Calculated properties

compound  symmetry  system  method  remark  result  experimental value
Ca7CrSn4Se16  C2/m  -  HSEsol  -  net magnetization 0.09 μB per atom  -
Cd2AlSbTe2  P3m1  -  r2SCAN+rVV10  -  volume per atom 32.6 Å^3/atom  -
CsNdZnTe₃  Cmcm  -  r²SCAN  -  ρ_calc 5.21 g/cm³; signed distance to the hull of all other phases (positive above) -9 meV/atom  density = 5.45 g/cm³ (orthorhombic, 153 K, calculated from X-ray cell)
Zr₄CoNi  I422  -  r²SCAN  -  largest local moment 0.68 μB; spontaneous magnetization 0.00 T; absolute value of the spin polarization at E_F 0.00 %; E(lowest non-FM order) − E(FM) -8 meV per magnetic atom  -
Y₈P₃S₄  C2/m  -  r²SCAN  -  net magnetization 0.00 μB per atom  -
K₃Ca₂F₇  I4/mmm  -  r2SCAN+rVV10  -  bulk elastic modulus 47 GPa  -
La3Cu2In3  C2/m  -  r2SCAN+rVV10  -  volume per atom 25.4 Å^3/atom  -
MnPd₁₄Sb  P4/mmm  -  r²SCAN  -  bulk elastic modulus 175 GPa  -
MgSnO₃  R32  -  r²SCAN  -  electronic dielectric permittivity ε_el (r2SCAN meta-GGA) 3.65  -
Bi₂Te₃  C2/m  Hᵢ  a hydrogen-like model (on r2SCAN+rVV10's band mass)  a hydrogen-like estimate  deepest defect level measured from the nearest band edge 0.00 eV; position of the defect's donor level below E_CBM 0.00 eV  -
layered perovskite Sr₂VO₄  -  -  HSEsol  -  volume per atom 12.9 Å^3/atom  volume = 13.22 Å³/atom (diffraction)
PrOS  Cmce  -  the study of doping limits (r2SCAN, against HSE06's band edges)  -  n-type doping limit (E_CBM − E_F) 0.67 eV; p-type doping limit above the VBM -0.85 eV  -
AgMg₂InTe₄  I-42m  -  G0W0 from r2SCAN (with r2SCAN's spin-orbit coupling added)  -  calculated min. direct gap (G0W0, incl. SOC) 2.20 eV; calculated G0W0+SOC direct–fundamental gap difference 0.00 eV  -
Hf₂TiN  Immm  -  GGA-PBEsol  -  bulk elastic modulus 166 GPa  -
LaCo₂Ge₂(103) surface  I4/mmm  -  BEEF-vdW, on RPBE's structures  -  ΔE_ads of H* (DFT, BEEF-vdW) -0.07 eV  -
low-temperature clinopyroxene LiVSi₂O₆  -  -  r2SCAN+U  -  calculated direct band gap 1.83 eV  -
Ba₃MgTa₂O₉(10-10) surface  P6₃/mmc  -  r²SCAN  -  surface formation energy 1.10 J m⁻²  -
NiAl2S4  P-3m1  -  r2SCAN+U+rVV10  the magnetic order is undecided  largest local moment 1.54 μB; spontaneous magnetization 0.17 T; E(lowest non-FM order) − E(FM) 0.0 meV per magnetic atom  -
Ti₂InN MAX phase(0001) surface  -  -  PET-MAD, on structures that it relaxed and DFT didn't  on the Ti side of (0001), with the saddle 2.13 eV below the gas  dissociative adsorption barrier of gas-phase CO (MLIP, on MLIP-relaxed structures) 0.00 eV  -
HfNbB3  Cmcm  (010) surface  r²SCAN  -  surface formation energy 3.45 J m⁻²  -
BaY₂Se₄  Pnma  -  r²SCAN  -  bulk elastic modulus 55 GPa  -
Zr4AlN2  Cmcm  -  r2SCAN+rVV10  -  formation energy from the elements -1.33 eV/atom  -
CsCuPdS5  P21/m  -  r2SCAN+rVV10  -  electron effective mass in the lightest direction 1.04 m_e; electron effective mass in the heaviest direction 11.79 m_e; DOS effective mass of electrons m_de 6.08 m_e; splitting between the lowest and next conduction bands at the conduction band minimum 0.03 eV; minimum interband spacing to the next-higher band over near-edge electron states 0.00 eV; magnitude of the exchange splitting of the conduction band edge 0.00 eV  -
AlSe  R3m  -  the study of doping limits (r2SCAN+rVV10, against HSE06's band edges)  -  p-type doping limit above the VBM -0.30 eV  -
LuInO3  Ibca  -  an optimally tuned hybrid (PBE-based, with a spin-orbit correction)  -  calculated E_g^dir − E_g (optimally tuned hybrid) 0.00 eV  -
CuHg2GaSe4  I-4  -  r2SCAN+rVV10  -  weighted surface energy of the Wulff shape 0.457 J m⁻²; flatness of the minimum-surface-energy crystal shape 1.09; elongation of the Wulff shape 1; Wulff crystal sphericity 0.92; formation energy E_f of 5 nm NPs -0.304 eV/atom  -
Mn6Fe7  R3m  (0001) surface  r²SCAN  -  surface formation energy 2.18 J m⁻²  -
ordered MgSe₀.₈S₀.₂(105) surface  Immm  -  r2SCAN+rVV10  -  surface formation energy 0.53 J m⁻²  -
Li2Mg2Ag5  I4/mmm  -  r²SCAN  -  bulk elastic modulus 62 GPa  -
Ga₃BN₄  Cm  -  r²SCAN  -  formation energy from the elements -0.56 eV/atom  -
K₂HfO₃  P6₃/mcm  -  r2SCAN+rVV10  -  formation energy from the elements -2.78 eV/atom  -
Cu₅(NH₃)₄(CN)₆  P2₁/c  -  r2SCAN+rVV10  -  largest local moment 0.65 μB; spontaneous magnetization 0.00 T; E(lowest non-FM order) − E(FM) -1 meV per magnetic atom  -